First-principles data

## Al3 Co4 In3 Mn2 (space group No. 139)
PBEsol+DMFT results
largest lasting moment of a d shell in the paramagnet: 3.188 μB
largest instantaneous moment of a d shell: 3.410 μB

## Bi2 Ge2 Se3 Te3 (space group No. 8)
LDA results
volume: 29.2 Å³ per atom

## open-framework Si (Si24), uniaxial ε_[010] = +1.6%, ε_⊥ = 0
spline MEAM (force field) results
remark: without LO-TO splitting
top optical phonon: 559 cm⁻¹
expt.: unstrained Si (diamond cubic, Fd-3m): highest zone-centre phonon = 520 cm⁻¹ (single crystal, micro-Raman)

## rock-salt PbSe (space group Fm-3m), -1.2% uniaxial strain along [111]
LDA results
volume: 27.4 Å³ per atom
expt.: unstrained PbSe (Fm-3m): volume = 28.71 Å³/atom (diffraction)